Simulation summary

HSEsol predicts that the (10-10) surface of Ti3Co2Au3 (P-62m) (11.8 Å film) (remark: doubtful: it includes the strain energy of another functional's geometry) has a surface energy γ of 2.8 J/m2.
GGA-PBEsol gives the cobalt tin selenide Co₃Sn₂Se₂ (R3̄m) a unit-cell parameter a of 5.346 angstrom and a c-axis length of 13.59 angstrom.
MACE-MPA-0 (machine-learned potential) gives intermetallic Nb₅Sn (Cmmm) an E_form of -0.1 eV/atom.
AM05 predicts that the cesium magnesium indium arsenide CsMgInAs₂ (C2/m) has an E_form of -0.6 eV/atom.
r²SCAN+SOC predicts that the neutral Hᵢ defect in zirconium tantalum molybdenum carbide Zr₂TaMoC₄ (P1) (32-atom cell, chemical potentials of the pure elements) (remark: doubtful: it includes the strain energy of another functional's geometry) has a defect formation energy of 0.9 eV.
HSE12s predicts that the barium zirconium nitride BaZrN₂ (P4/nmm) has a calculated smallest direct gap of 2.192 eV. In experiments on it, the smallest direct gap is 1.99 eV (298 K, diffuse reflectance).
r²SCAN+SOC gives a (110)-oriented surface of intermetallic MoIr₅ (C2/m) (10.4 Å slab) (remark: doubtful: it includes the strain energy of another functional's geometry) a surface energy γ of 3.3 J/m2.
HSE06 hybrid DFT predicts that Al₂SeSi (I4̄2d) has a calculated band gap of 1.8 eV.
GGA-PBEsol predicts that inverse Heusler CoMn₂Si has a unit-cell parameter a of 5.548 angstrom, a density of 7.656 g/cm^3, a mean NN distance of 2.403 angstrom and a mean Mn–neighbor distance (8 nearest neighbors) of 2.403 angstrom.
r²SCAN+rVV10 predicts that Fe8Co2Si (C2/m) has an E_form of -0.1 eV/atom.
GGA-PBEsol gives a (110)-cut slab of intermetallic TaNiGa (thickness of about 12 Å, with substitution of the outermost Ga by In) a calculated band gap of 0.0 eV.
DFT-LDA gives Sn substituting for Ga in a sheet of RhGaSe3 (1 in 4) (remark: doubtful) a total spin magnetic moment of the cell of 0.180 μ_B and a maximum local spin moment of 0.030 μ_B.
PET-OMat-S (machine-learned potential) predicts that CrFe3Co4 (Fmm2) has a polycrystalline shear wave velocity of 3.546 km/s and an elastic Debye temperature θ_D of 524.2 K.
PET-OMat-S (machine-learned potential) predicts that PSY (P4/nmm) has a V/N of 19 A^3/atom.
HSE06+D3(BJ) gives the aluminum tin telluride AlSnTe (C2/m) a calculated band gap of 0.4 eV.
MS-B86bl predicts that a nanosheet of zirconium tungsten titanium telluride Zr₂WTiTe₈ (C2/m) (N = 2 layers) has a WF of 4.7 eV.
r2SCAN meta-GGA predicts that MgPd5Ga2 (I4/mmm) has a unit-cell parameter a of 5.717 angstrom and a c-axis length of 7.242 angstrom.
GGA-PBEsol predicts that a (110)-oriented surface of lanthanum palladium oxide La₂Pd₂O₅ (P4₂/m) (9.4 Å slab) has a surface energy γ of 1.2 J/m2.
r2SCAN meta-GGA gives W substituting for Ti in Ti3AuH3 (Pm-3n) (1 in 12) a unit-cell parameter a of 5.265 angstrom, an average bond length at the dopant site (4 nearest neighbors) of 1.823 angstrom and a relative change in volume per atom of -0.208 %.
HISS predicts that the manganese aluminum silicide Mn₂AlSi (I4/mmm) has a calculated band gap of 0.0 eV.
r2SCAN meta-GGA gives the P(Se) defect in Cd₂HgS₂Se (Imm2) (1/5 substitution) (remark: doubtful: the moment doesn't fit the electron count, so bands are partly filled on this k-mesh) a total spin magnetic moment of the cell of 0.853 μ_B and a maximum local spin moment of 0.185 μ_B.
HISS gives the (11-20) surface of Zr4CN3 (P-3m1) (6.4 Å film) a calculated band gap of 0.0 eV.
r2SCAN meta-GGA gives a (101)-oriented surface of intermetallic Fe₄Co₃ (I4/mmm) (8.3 Å slab) a magnetic moment per atom of 2.5 μ_B/atom.
HSE06 hybrid DFT gives the K(Sr) defect in intermetallic Sr₂PdGa₁₀ (I4/mmm) (1/4 substitution) an energy of substitution of 1.5 eV.
PBEsol+U gives the zinc arsenide ZnAs₂ (P4₃2₁2) a calculated band gap of 1.0 eV. In the lab, ZnAs2 (P21/c) shows a band gap of 0.92 eV.
r²SCAN+D4 gives BaS₃Te (Pnma) a calculated widest band gap in the vicinity of the Fermi level of 2.150 eV and a calculated ε(lowest unoccupied) − ε(highest occupied) of 2.150 eV.
rVV10 gives Hf9Se2S16 (C2/m) (middle pair) a calculated widest band gap in the vicinity of the Fermi level of 0.939 eV and a calculated ε(lowest unoccupied) − ε(highest occupied) of 0.939 eV.
r2SCAN meta-GGA predicts that the neutral V(U) defect in intermetallic UNi₄Zn (F4̄3m) (24-atom simulation cell) has an average displacement of first-nearest-neighbor atoms away from the defect site of -0.117 angstrom and a maximum change in position of a host atom of 0.605 angstrom.
r2SCAN meta-GGA gives the neutral Al(Sb) defect in Al₄AsP₂Sb (Amm2) (32-atom simulation cell) an average displacement of first-nearest-neighbor atoms away from the defect site of -0.061 angstrom and a maximum change in position of a host atom of 0.390 angstrom.
r2SCAN meta-GGA gives a (001)-oriented surface of BaO₄Te (P2₁/c) (6.8 Å slab) a surface energy γ of 0.5 J/m2.
GGA-PBEsol predicts that a (100)-oriented surface of intermetallic TiNb₂Ga₂ (P4/mbm) (13.6 Å slab) has a surface energy γ of 2.7 J/m2.
r2SCAN meta-GGA predicts that Sn2GeTe4 (C2/m) has an E_form of -0.1 eV/atom.